First-principles data

According to PET-OMAD-S (machine-learned potential), MgZnSSe (R3m, #160) has an atomic volume of 18 Å³ per atom.
As measured, Te (P3121) at ambient pressure has a volume of 33.94 Å³/atom (diffraction). According to MACE-MPA-0 (machine-learned potential), Te (Pm3̄m, #221) (under 1.5 GPa) has an atomic volume of 32 Å³ per atom.